Calculated properties

Within r2SCAN+SOC, Sr3Mg3In2Ga (P-62m) is found to have a volume of 30 Å³/atom.
TiVSn₂S₈ (P2/m) was studied in r2SCAN+D3(BJ), where its volume equals 21 Å³/atom.
V3CoGaTe8 (R3m) was studied in SevenNet-0 (machine-learned potential), where its volume equals 25 Å³/atom.
Within PBEsol, V₅S₄ (I4/m) (+0.5% axial strain in the [001] direction) is found to have a volume of 14 Å³/atom. Experimentally, unstrained V5S4 (I4/m) has a volume of 14.47 Å³/atom (diffraction).
Within vdW-DF-C09, zinc-blende InN (10 GPa) is found to have a volume of 15 Å³/atom. Experiment gives InN (P63mc) at ambient pressure a volume of 15.39 Å³/atom (diffraction).
Ga₃Al₂P₄As (R3m) ((0001) biaxial strain, ε = +1%) was studied in GFN1-xTB (tight binding), where its volume equals 23 Å³/atom.
Within LDA, NbSi₇C₈ (P3m1) is found to have a volume of 11 Å³/atom.
Within rev-vdW-DF2, V4ZrS10 (P-3m1) (-1% biaxial strain in the (0001) plane) is found to have a volume of 18 Å³/atom.
Within r2SCAN, Ba₅As₂OSe (P4/mmm) is found to have a volume of 35 Å³/atom.
Within PBEsol, BaAl₂ZrO₆ (R-3) is found to have a volume of 14 Å³/atom.
Within PET-OMat-S (machine-learned potential), IrPtPd₄Au₂ (I4/mmm) is found to have a volume of 16 Å³/atom.
TaCo4Al5 (P4/mmm) (-0.5% biaxial strain in the (001) plane) was studied in r2SCAN, where its volume equals 12 Å³/atom.
Sc₂GeTe₄ (Fd-3m) was studied in r2SCAN, where its volume equals 32 Å³/atom.
Within r2SCAN, LiAgB₂S₄ (I-4) is found to have a volume of 15 Å³/atom.
Zr₂Ta₅ (I4/mmm) was studied in EAM (force field), where its volume equals 19 Å³/atom.
Within HSE06, MgGeTeO6 (P312) is found to have a volume of 11 Å³/atom.
TaPt₃ (Fm-3m) was studied in PBEsol, where its volume equals 16 Å³/atom. In the lab, TaPt3 (Pmmn) shows a volume of 15.39 Å³/atom (diffraction).
Within rMS-RPBEl, TiTa₂Mo (F-43m) is found to have a volume of 17 Å³/atom.
HfPt (Pmma) was studied in r2SCAN, where its volume equals 18 Å³/atom. As measured, HfPt (Pm-3m) has a volume of 16.85 Å³/atom (diffraction).
Within HSE06, corundum-type Mg₄Ta₂O₉ ((0001) biaxial strain, ε = +0.75%) is found to have a volume of 11 Å³/atom. In experiments on unstrained Mg4Ta2O9 (P-3c1), the volume is 10.82 Å³/atom (diffraction).
CuSnBi (R-3m) was studied in HSE06, where its volume equals 25 Å³/atom.
CaCoNiSiGe (P4mm) was studied in PBEsol, where its volume equals 15 Å³/atom.
KInCl₃ (R-3) was studied in r2SCAN, where its volume equals 31 Å³/atom.
Within r2SCAN, Mo₂Ga₂C (P6₃/mmc) (+1.6% axial strain in the [0001] direction) is found to have a volume of 15 Å³/atom.